Computed values

- SrMgCrP2O8 (P-1, No. 2): r²SCAN+U volume 11.9 Å3/atom
- BiInO3 (Pcca): HSE06 volume 15.8 Å3/atom; vs lab value: BiInO3 (Pna21): volume 13.99 Å³/atom (diffraction)
- LaAuO2 (lanthanum gold oxide) (P63/mmc, No. 194): HSE06 volume 19.3 Å3/atom
- Sr-Ag compound Sr3Ag (Pnma, No. 62): r²SCAN volume 43.0 Å3/atom
- W3Nb5Na3K5O24 (P1, No. 1): r²SCAN volume 12.3 Å3/atom
- LiAgGa (P63/mmc): r²SCAN volume 16.4 Å3/atom
- Lu2ZnN (Cmcm): r²SCAN volume 17.2 Å3/atom
- Ca2HgCdSe4 (calcium mercury cadmium selenide) (I-42m, No. 121): r²SCAN volume 32.1 Å3/atom